First-principles data

When an Ag2MgSe4Te(1 1 0) slab in Imma (slab thickness = 8.3 Å) is calculated with PET-OMat-S (machine-learned potential), the surface energy γ is 0.2 J m-2.
We ran r²SCAN on Al substituting for Ga (14-fold site) in MnCo4Ga3 in R-3m (1 in 12) (remark: doubtful: the average over energy may be far from the value at the Fermi level itself, and can even change the other way) and found that its spin polarization P close to the Fermi level is 17.12 %.
We ran DD-RSH-CAM on cubic SrTiO3 in Pm-3m and found that its theoretical largest E_g near the Fermi energy is 4.358 eV and its theoretical energy of the lowest unoccupied state relative to the highest occupied state is 4.358 eV. In experiments on it, the band gap is 3.3 eV (perovskite).
When Ga3InZn in P1 is calculated with SCAN+rVV10, the mean density of states in a window of roughly ±0.4 eV centred on E_F is 0.332 states/eV per atom.
When LuScC3N6 in R3 is calculated with HSE, the enthalpy of formation is -0.8 eV/atom.
We ran HSE on a (11-20) film of CaLa2Ir (about 8 Å thick (on the ordered crystal's own axes), with Y for the outermost Ca) and found that its theoretical E_g is 0.0 eV.
We ran r²SCAN on a GaOZr3(1 0 0) slab in Cmcm (slab thickness = 3.5 Å) and found that its theoretical E_g is 0.0 eV.
When a Cl6CsV(1 1 0) slab in F-43m (slab thickness = 17.7 Å) is calculated with GGA-PBEsol, the IP is 7.1 eV.
We ran r²SCAN on a neutral gallium antisite on the phosphorus site (site 2 of 2) in As4Ga5InP2 in Pmm2 (24-site supercell) (remark: doubtful) and found that its total magnetization of the cell is 0.469 μ_B and its maximum atom-resolved spin moment is 0.086 μ_B.
We ran MACE-MPA-0 (machine-learned potential) on CdSnO3 in P21/m and found that its bulk modulus is 96 GPa. In experiments on CdSnO3 (phase not stated), the bulk modulus is 185 GPa.
We ran PET-OMAD-S (machine-learned potential) on a neutral missing indium atom (9-fold site) in In5Rh in I4/mcm (In-rich environment, 24 atoms per supercell) and found that its formation energy E_f is 0.6 eV.
When copper incorporated on the iridium sublattice in Al4IrNi2Ru in R-3m (1 of 4 replaced) is calculated with PET-MAD-S 1.6 (machine-learned potential), the substitution energy E_sub is 1.4 eV.
When rhombohedral Bi2Se3 in R-3m is calculated with RS-DDH, the theoretical largest E_g near the Fermi energy is 0.624 eV and the theoretical energy of the lowest unoccupied state relative to the highest occupied state is 0.624 eV. Experimentally, Bi2Se3 (R-3m) has a band gap of 0.27 eV (tetradymite, 298 K).
When BPTa4 in I422 is calculated with r²SCAN, the mean density of states in a window of roughly ±0.4 eV centred on E_F is 0.438 states/eV per atom and the mixing energy relative to Ta2B and Ta2P in the I4/mcm structure is -25.95 meV per atom.
When a neutral missing nickel atom in NiSiY in I41md (30 atoms per supercell, pure elements as reference) is calculated with r²SCAN, the formation energy E_f is 1.6 eV.
When silica in Ibam is calculated with GGA-PBEsol, the cell volume per atom is 13 A^3/atom. Experiment gives SiO2 (P3221) a volume of 12.56 Å³/atom (diffraction).